DFT results

| crystal | symmetry | case | theory | remark | result | experimental value |
|---|---|---|---|---|---|---|
| TaZnGaMg | I-4m2 | - | HSE06 | - | single-crystal elastic constant C13 95.13 GPa; single-crystal elastic constant C33 141.6 GPa; single-crystal elastic constant C44 64.15 GPa; polycrystalline Poisson's ratio ν (Hill average) 0.295; longitudinal wave speed c_L in a polycrystal 4.547 km s⁻¹; v_t (polycrystal) 2.451 km s⁻¹ | - |
| Cs2PbCl2At2 | I4/mmm | P = 3 GPa | HSE06 | - | lowest zone-centre optic mode frequency (negative when imaginary) 22.06 1/cm | - |
| L10 NiFe | - | +1.5% strain applied along the [100] axis | LDA | - | mean density of states in a window of roughly ±0.2 eV centred on E_F 0.793 states/eV per atom; spin polarization near the Fermi level -2.68 %; largest local spin magnetic moment μ_spin 2.293 μ_B; energy difference ΔE with respect to the unstrained lattice 2.423 meV/atom; applied uniaxial stress (σ > 0 for tension) 4.687 GPa | unstrained NiFe (alloy, Fm-3m): ordered moment 2.6 μB (for Fe, neutron diffuse scattering) |
| Mg2Sc2Pd | I4/mmm | - | PET-OMAD-S (machine-learned potential) | - | lowest zone-centre optic mode frequency (negative when imaginary) 108.0 1/cm | - |
| Ba2LaRuO6 | R-3 | (0001) biaxial strain, ε = -1.5% | LDA | not the ground state | computed energy gap 0.0 eV | - |
| Mg2Mn3O8 | P63mc | - | r2SCAN | doubtful: the cells may differ in a second way, such as a distortion that only some of them made, so their differences needn't come from the stated change | cell volume per atom 10 Å³ per atom | - |
| Hf2SnNbO8 | Cmm2 | - | r2SCAN | - | lowest zone-centre optic mode frequency (negative when imaginary) 99.84 1/cm | - |
| La6Sb3Se2S | C2/m | - | CHGNet 0.3.0 (machine-learned potential) | without LO-TO splitting | maximum zone-center phonon frequency (no LO-TO splitting) 168 1/cm | - |
| ScRuCo2C | P4/mmm | -1% biaxial strain in the (001) plane | HSE06 | doubtful; without LO-TO splitting | maximum zone-center phonon frequency (no LO-TO splitting) 630 1/cm | - |
| Ba3SnTi2O9 | P-3m1 | - | rigid-ion Morse (force field) | - | cell volume per atom 13 Å³ per atom | - |
| ZrTiV2Si2 | P4mm | in the ZrTiTa2Si2 lattice | PBEsol | - | lowest zone-centre optic mode frequency (negative when imaginary) 128.4 1/cm | - |
| Eu2PdCuP2 | P-6m2 | in the Ca2PdCuP2 lattice | HSE06 | - | computed energy gap 0.0 eV | - |
| In4PAs2Sb | P-4m2 | - | r2SCAN | - | polycrystalline shear modulus in the Voigt-Reuss-Hill approximation 27.17 GPa; Young's modulus (Voigt–Reuss–Hill average) 70.00 GPa; single-crystal elastic constant C11 96.99 GPa; single-crystal elastic constant C12 26.76 GPa; single-crystal elastic constant C13 42.85 GPa; single-crystal elastic constant C33 77.22 GPa | - |
| Cs4Pt2S2TeSe | Cm | at 4 GPa | r2SCAN | without LO-TO splitting | maximum zone-center phonon frequency (no LO-TO splitting) 325 1/cm | - |
| LaYV2O8 | I-4m2 | P = 9 GPa | HSE06 | - | computed minimum vertical band gap 4.708 eV | - |
| fcc Au | - | -1.5% strain applied along the [001] axis | EAM (force field) | - | energy difference ΔE with respect to the unstrained lattice 0.447 meV/atom; applied uniaxial stress (σ > 0 for tension) -0.493 GPa | - |
| NaCu3S2 | P-3m1 | - | PET-OMAD-S (machine-learned potential) | - | polycrystalline shear modulus in the Voigt-Reuss-Hill approximation 10.12 GPa; Young's modulus (Voigt–Reuss–Hill average) 26.54 GPa; single-crystal elastic constant C11 48.22 GPa; single-crystal elastic constant C12 27.35 GPa; single-crystal elastic constant C13 16.64 GPa; single-crystal elastic constant C33 20.98 GPa | - |
| ScBiSbInO6 | R3 | P = 6 GPa | r2SCAN | - | lattice parameter along the a axis 5.762 Å; unit-cell edge length c 14.03 Å; mass density 7.240 g/cm^3; nearest-neighbor distance averaged over all atoms 2.068 Å; shortest In–neighbor distance in the first coordination shell 2.100 Å; maximum first-shell bond length around indium 2.204 Å | - |
| LaAuCu4 | F-43m | - | PBEsol | - | formation energy per atom -0.3 eV per atom | - |
| Li5AgCu4 | Cmmm | -0.75% strain applied along the [100] axis | r2SCAN | - | mean density of states in a window of roughly ±0.2 eV centred on E_F 0.296 states/eV per atom; energy difference ΔE with respect to the unstrained lattice 0.187 meV/atom; applied uniaxial stress (σ > 0 for tension) -0.566 GPa | - |
| chalcopyrite AgGaS2 | I-42d | [001] axis strained by +1.5%, remaining dimensions unchanged | N12 | - | static ε_r 10 | unstrained AgGaS2 (chalcopyrite, I-42d): static permittivity 8.37 |
| ZrRuSe | F-43m | - | HSE06 | - | computed energy gap 0.6 eV | - |
| MgZnO2 | P-4m2 | -1% biaxial strain in the (001) plane | PBEsol | - | lowest zone-centre optic mode frequency (negative when imaginary) 106.2 1/cm; Tr(κ_L)/3 at 300 K 32.06 W/m·K; κ_ph(300 K) perpendicular to the c axis 36.85 W/m·K; c-axis lattice thermal conductivity at 300 K 22.49 W/m·K; orientation-averaged phonon thermal conductivity at 300 K for isotopically pure material 34.32 W/m·K | - |
| VNbWC3 | I4mm | +1% strain applied along the [100] axis | HSE06 | - | computed energy gap 0.0 eV | - |
| rock-salt ZrN | Fm-3m | [001]–[110] shear strain: +6.75% | optPBE-vdW | without LO-TO splitting | maximum zone-center phonon frequency (no LO-TO splitting) 479 1/cm | - |
| In6N2P2SbAs | P1 | - | PET-MAD-S 1.6 (machine-learned potential) | - | v_t (polycrystal) 2.356 km s⁻¹; Debye temperature Θ_D from the average sound velocity 274.3 K | - |
| Mn3HgS3Te | Pmm2 | - | r2SCAN | not the ground state; without LO-TO splitting | maximum zone-center phonon frequency (no LO-TO splitting) 286 1/cm | - |
| hcp Ag | P63/mmc | - | PBEsol | - | (ρλ)_ab 8.045 10⁻¹⁶ Ω m²; c-axis resistivity–mean free path product 8.666 10⁻¹⁶ Ω m² | - |
| Al2Ga2SbAs3 | Pmm2 | (001) biaxial strain, ε = -0.75% | PBEsol | - | computed energy gap 0.5 eV | - |
| CaYZn | I4mm | - | HSE06 | without LO-TO splitting | maximum zone-center phonon frequency (no LO-TO splitting) 170 1/cm | - |
| NaLiCdSnTe4 | I-4 | - | SOGGA11 | - | hole effective mass (harmonic mean over directions) 0.627 mₑ | - |
| ZnGaAl | F-43m | - | PBEsol | - | Debye temperature Θ_D from the average sound velocity 245.8 K | - |